First-principles data

Crystal & Symmetry & Case & Functional & Remark & Volume [Å³ per atom] & lab value \\
\hline
tetragonal ZrRuAu2 & P4/mmm, #123 & - & vdW-DF-cx & - & 16.7 & - \\
trigonal Zr3S3Se2Te & P3m1, #156 & -0.8% biaxial strain in the (0001) plane & BEEF-vdW & - & 26.6 & - \\
tetragonal Ti3Mo2Pd & P4/mmm, #123 & - & r²SCAN & - & 15.7 & - \\
orthorhombic Mn2Mo & Fmmm, #69 & - & r²SCAN & doubtful & 14.5 & - \\
rhombohedral CaHgCl2 & R-3m, #166 & - & PET-OMat-S (machine-learned potential) & doubtful: it relaxed to a cell whose proportions differ from the given one's by over 8% & 37.6 & - \\
tetragonal MgVGe & P4/nmm, #129 & at 6 GPa & HSEsol & - & 15.3 & - \\
orthorhombic Pd4Al3 & Immm, #71 & - & PET-OMAD-S (machine-learned potential) & - & 14.4 & - \\
orthorhombic Pb2ZnSSe2 & Imm2, #44 & - & AM05 & - & 26.9 & - \\
rhombohedral ZrNbC & R3m, #160 & - & PBEsol & - & 15.2 & - \\
monoclinic Ba3Zn2Sb4 & C2/m, #12 & - & PBEsol & - & 32.2 & - \\
tetragonal ordered CdS0.75Te0.25 & P-4m2, #115 & - & r²SCAN & - & 27.6 & - \\
AuCuIn2O4 & P-6m2 & - & PET-MAD-S 1.6 (machine-learned potential) & - & 14.2 & - \\
rhombohedral SnS2 & R-3m, #166 & -0.8% biaxial strain in the (0001) plane & r²SCAN+D3(BJ) & - & 22.8 & - \\
tetragonal PdAuAgIn & I-4m2, #119 & -1.2% biaxial strain in the (100) plane & HISS & - & 17.3 & - \\
tetragonal PdAuIn4 & P4/mmm, #123 & - & HSE06 & - & 22.8 & - \\
trigonal ordered ZrS1.25Te0.75 & P3m1, #156 & - & r²SCAN+D3(BJ) & - & 25.8 & - \\
tetragonal HfGeN2O & I4mm, #107 & - & SevenNet-0 (machine-learned potential) & - & 15.5 & - \\
orthorhombic CaLaPdCu & Amm2, #38 & - & HSE12s & - & 25.4 & - \\
tetragonal Y3ZnAlIn & I4/mmm, #139 & - & PET-OMat-S (machine-learned potential) & - & 24.3 & - \\
10H-SiC & P3m1 & at 8 GPa & OFR2 & - & 10.1 & SiC (P3m1) at ambient pressure: volume = 10.34 Å³/atom (diffraction) \\
monoclinic Sc2PdPtZn & Cm, #8 & - & HSE06 & - & 18.1 & - \\
trigonal In2Al2PAs3 & P3m1, #156 & -1.2% biaxial strain in the (10-10) plane & r²SCAN & - & 24.5 & - \\
Ga3BN3As & P3m1 & - & BLYP & - & 12.9 & - \\
tetragonal CsLi2F3 & I4/mmm, #139 & - & PET-MAD-S 1.6 (machine-learned potential) & - & 13.4 & - \\